DFT (PBEsol) predicts that YInO3 (R3c) has a V/N of 13.5 A^3/atom. Measurements on YInO3 (P63cm) find a volume of 13.86 Å³/atom (diffraction).

DFT (PBE) predicts that Al4P3As (R3m) (+4.5% shear strain between [0001] and [11-20]) has a low-frequency dielectric constant of 10.7.

HSE06@PBE predicts that InGa2P3 (I-4m2) (+2.25% shear strain between [100] and [001]) has a computed band gap Eg of 1.97 eV.

SevenNet-0 (machine-learned potential) predicts that MoNbTi2O8 (C2/m) has a V/N of 11.6 A^3/atom.

optB88-vdW predicts that wurtzite cuprous chloride (P6_3mc) has a formation enthalpy of -0.56 eV/atom. Experiment gives CuCl (nantokite, F-43m) a formation enthalpy of -137.2 kJ/mol (298 K).

HSE06 hybrid DFT gives a two-dimensional crystal of GaSe (gallium(II) selenide) an E_vac − E_VBM of 6.35 eV.

r2SCAN+rVV10 gives body-centered cubic aluminum a V/N of 16.1 A^3/atom. In the lab, Al (Fm-3m) shows a volume of 16.60 Å³/atom (diffraction).

DFT (PBEsol) gives YSc2N3 (P-3m1) ((0001) in-plane biaxial strain of -4.5%) a DOS within ~0.2 eV of EF of 0.047 states/eV per atom, an E_strained − E_unstrained of 73.99 meV/atom and an avg. in-plane stress (+ = tension) of -22.84 GPa.

DFT (PBEsol) gives CdNiO2 (R-3m) a largest single-site spin moment (m_max) of 1.498 μ_B.

DFT (PBE) predicts that Co2Pt2VGe (P-6m2) (remark: doubtful: it includes the strain energy of another functional's geometry) has a formation enthalpy of -0.13 eV/atom.

DFT (PBE) predicts that WMoRh3Al7 (P312) has a formation enthalpy of -0.37 eV/atom.

SevenNet-0 (machine-learned potential) gives CoPt3Al6 (P3m1) (biaxially strained by +2.4% in the (0001) plane, cell otherwise fixed) an E_strained − E_unstrained of 15.17 meV/atom and an avg. in-plane stress (+ = tension) of 6.031 GPa.

RPBE gives CuScCl4 (Cmmm) (under an applied pressure of 6 GPa) a V/N of 21.3 A^3/atom.

DFT (PBE) predicts that CoCu2In (P2/m) (cell parameters taken from CoCu2Al) has a DOS within ~0.2 eV of EF of 0.562 states/eV per atom, a ⟨vF⟩ of 3.977 10⁵ m/s and a largest single-site spin moment (m_max) of 0.000 μ_B.

MACE-MPA-0 (machine-learned potential) gives Ga3Al2As3Bi2 (R3m) a formation enthalpy of -0.15 eV/atom.

TPSS predicts that BaSrHfTiO6 (F-43m) has an electron effective mass of 0.65 m0.